Task: estimate the r2SCAN result for LaAuO2 (R-3m).
Answer: shear modulus G 20 GPa and Young's modulus of elasticity 55 GPa

Task: estimate the r2SCAN result for Co2VSe3 (P21/m).
Answer: shear modulus G 16 GPa and Young's modulus of elasticity 40 GPa

Q: What does r2SCAN give for LaAsO3 (P21/m)?
A: The shear modulus G is 47 GPa and the Young's modulus of elasticity is 124 GPa.

Task: estimate the r2SCAN+rVV10 result for LiSn4Se5 (I4/m).
Answer: shear modulus G 25 GPa and Young's modulus of elasticity 64 GPa

Q: What does r2SCAN+rVV10 give for CsTb2Ag3Se5 (Cmcm)?
A: The shear modulus G is 23 GPa and the Young's modulus of elasticity is 61 GPa.

Task: estimate the r2SCAN result for double perovskite NaBa2OsO6.
Answer: shear modulus G 49 GPa and Young's modulus of elasticity 126 GPa

Q: What does r2SCAN give for Mn3As2 (C2/m)?
A: The shear modulus G is 38 GPa and the Young's modulus of elasticity is 95 GPa.

Q: What does r2SCAN+rVV10 give for NaCl-type yttrium monosulfide?
A: The shear modulus G is 50 GPa and the Young's modulus of elasticity is 128 GPa.
Measurements on it find a shear modulus of 48.88 GPa (NaCl type, polycrystal) and a Young's modulus of 125.5 GPa (single crystal, isotropic average of ultrasonic single-crystal elastic constants).